DFT results

Calculations on neutral V_Na (site 3 of 3) in Na5AgF6 [P2/m] (24-atom host supercell, chemical potentials taken from the elemental phases) with SevenNet-0 (machine-learned potential) yield a formation energy of 3.9 eV.
With PBE+D3(BJ), we obtain for the CsKO (1 1 0) surface [F-43m] (slab thickness = 11.7 Å) an electron affinity (EA) of 1.2 eV.
Calculations on Cu2Bi2Al2S3Cl8 [P6_3/m] with PBE+D3(BJ) yield a ΔEf of -1.1 eV/atom.
With PBE+D3(BJ), we obtain for a sheet of InTe [R3m] (3 layers) (remark: doubtful) an ionisation energy of 4.8 eV.
Calculations on ordered In0.5Ga0.5Te [I222] with optB86b-vdW (remark: doubtful: it includes the strain energy of another functional's geometry) yield an E_mix (ref. InTe and GaTe, both I4/mcm) of 7.281 meV/atom.
With PET-OMAD-S (machine-learned potential), we obtain for SiSn [Fm-3m] a bulk modulus B of 73 GPa.
With B3LYP, we obtain for Sc2AlInN4 [Pmmm] (remark: doubtful: it includes the strain energy of another functional's geometry) an E_mix (ref. Sc3InN4 and Al3InN4, both Pmmm) of 45.39 meV/atom.
Calculations on the Ag2PdO2 (1 0 0) surface [Immm] (slab thickness = 9.2 Å) with LAK yield a work function Φ of 4.9 eV.
Calculations on a sheet of Sn3Se4S2 with GGA-PBEsol yield an ionisation energy of 6.2 eV.
Calculations on a 2D slab of palladium(II) selenite [P2_1/m] (layer number N = 1) with optB88-vdW yield an ionisation energy of 5.3 eV.
Calculations on Si substituting for In (site 1 of 2) in In2Al3Sb5 [R3m] (7.14% Si) with GGA-PBEsol yield a cell parameter a of 4.444 Å, a lattice constant c of 54.64 Å, an average distance from the impurity site to the 4 nearest atoms of 2.617 Å and a ΔV_atom/V_atom of -0.332 %.
Calculations on gallium(III) phosphide with GGA-PBEsol yield a theoretical direct band gap of 1.494 eV. Experimentally, GaP (F-43m) has a smallest direct gap of 2.78 eV (E0 end point of the alloy series).
Calculations on neutral V_Zr in Hf2Zr2CN3 [R-3m] (32-atom host supercell, chemical potentials taken from the elemental phases) with GGA-PBEsol (remark: doubtful) yield a formation energy of 3.7 eV.
Calculations on the AuAlTe2 (11-20) surface [P3m1] (slab thickness = 8.8 Å) with DFT-LDA yield an ionisation energy of 5.2 eV.
With HSE06@PBE, we obtain for Na2LiN3C3O3 [Cm] a theoretical widest band gap in the vicinity of the Fermi level of 5.930 eV and a theoretical HOMO-LUMO energy gap ΔEHL of 5.930 eV.
With PET-OMAD-S (machine-learned potential), we obtain for Mg2Cd2HgSSe4 [Pm] an aggregate shear-wave velocity VS of 1.643 km s⁻¹ and an elastic Debye temperature θD of 184.6 K.
With DFT-LDA, we obtain for Ge substituting for In in Ag6InSn [Pmm2] (1 in 4) a DOS within ~0.4 eV of EF of 0.307 states/eV per atom.
With BLYP, we obtain for Ti_Ta in ordered Ta0.5Nb0.5C [P4/mmm] (doped with 12.5% titanium) a DOS within ~0.4 eV of EF of 0.346 states/eV per atom.
Calculations on ordered Sn0.5Ge0.5 [P6_3/mmc] with r²SCAN (remark: doubtful) yield a DOS within ~0.2 eV of EF of 0.458 states/eV per atom.
Calculations on a (110)-oriented film of mercuric telluride (about 14 Å thick, with selenium in place of the outermost tellurium) with HSE06@PBE yield an electron affinity (EA) of 5.0 eV.
With r²SCAN, we obtain for the ordered Mg0.5Zn0.5O (10-10) surface [R-3m] (slab thickness = 3.5 Å) an avg. NN distance rNN of 1.976 Å, a slab thickness d between the centres of the outermost atoms of 2.283 Å and a shortest nearest-neighbor distance of 1.953 Å.
With r²SCAN, we obtain for Hf2Zr4CN5 [C2/m] (remark: doubtful) a ΔEf of -1.9 eV/atom.
With MACE-MPA-0 (machine-learned potential), we obtain for the W2Co2BP (0 1 0) surface [Pmn2_1] (slab thickness = 11.7 Å) a surface energy of 2.7 J m-2.
With GGA-PBEsol, we obtain for the TaTiSi4 (1 1 0) surface [F222] (slab thickness = 4.1 Å) an avg. NN distance rNN of 2.507 Å, a slab thickness d between the centres of the outermost atoms of 2.323 Å and a shortest nearest-neighbor distance of 2.467 Å.